Calculated properties

formula  space group  system  theory  remark  computed bandgap [eV]  experiment
Mn3Co2Ni7  P2/m  -  r²SCAN  -  0.00  -
tetragonal Mg<sub>2</sub>SSe  No. 115  -  PBE0@PBE  -  4.49  -
InSe  -  sheet  PBE0@PBE  -  3.12  -
trigonal HfSeS  No. 164  biaxially strained by +3% in the (0001) plane, cell otherwise fixed  r²SCAN+rVV10  -  1.04  -
hexagonal Ge<sub>3</sub>Si<sub>3</sub>N<sub>8</sub>  No. 174  under biaxial strain of +0.5% in the (0001) plane  HSE06@PBE  -  4.39  -
tetragonal Sc<sub>2</sub>TaVO<sub>8</sub>  No. 82  biaxially strained by +3% in the (001) plane, cell otherwise fixed  PBE0+D3(BJ)-ATM  -  4.78  -
tetragonal Ga<sub>2</sub>AlPAs<sub>2</sub>  No. 119  -  GW (G0W0 from PBE)  -  1.90  -
C16 Al<sub>2</sub>Cu  -  -  LDA (VWN)  -  0.00  band gap = 0 eV (Al2Cu type, a metal, no gap)
α-Ge<sub>3</sub>N<sub>4</sub>  -  [0001] axis strained by +3.6%, remaining dimensions unchanged  DFT-LDA  -  2.08  -
Pb5SSeTe3  I4mm  +1.6% uniaxial strain along [001]  HSE  -  0.94  -
Ga3AlN2P2  Cm  -  GGA-PBEsol  -  0.00  -
orthorhombic SrPbAsI  No. 25  pressurized to 2 GPa  DFT-LDA  doubtful: the gap is so narrow that the bands may be crossed or inverted  0.06  -
rhombohedral Na<sub>3</sub>SbSeS<sub>3</sub>  No. 160  under biaxial strain of -2.25% in the (0001) plane  mBJ  -  2.61  -
monoclinic InGaO<sub>3</sub>  No. 8  [010] axis strained by +1.5%, remaining dimensions unchanged  PBE0@PBE  -  3.70  unstrained InGaO3 (β-Ga2O3 type, C2/m): band gap = 3.3 eV (approximate)
L12 Pd<sub>3</sub>Sn  No. 221  [111] axis strained uniaxially by +0.5%  HSE  -  0.00  -
hexagonal WMoS<sub>2</sub>Se<sub>2</sub>  No. 187  under biaxial strain of +3% in the (0001) plane  HSE06@PBE  -  0.58  WMoS2Se2 (alloy, P63/mmc): optical gap = 1.74 eV (nanostructure, UV-Vis absorbance)
monoclinic Ga<sub>5</sub>P<sub>2</sub>As<sub>3</sub>  No. 8  -  HSE06@PBE  -  1.81  GaAs0.6P0.4 (alloy, F-43m): band gap = 1.91 eV (300 K)
SnAl5  C2/m  -  GGA-PBEsol  -  0.00  -
tetragonal ZnBiAlS<sub>4</sub>  No. 82  -  GGA-PBE  -  1.19  -
tetragonal SrHfO<sub>3</sub>  -  -  HSE  -  5.57  SrHfO3 (cubic perovskite, Pm-3m): band gap = 6.1 eV
HfGeO4  P-421m  -  r²SCAN  -  2.89  -
Ta2MoHg  Fm-3m  -  r²SCAN+SOC  -  0.00  -
InGaAlP3  Cm  -  r²SCAN  -  1.58  -
Li2MnNbO4  Imma  -0.75% biaxial strain in the (010) plane  GGA-PBE  -  0.00  -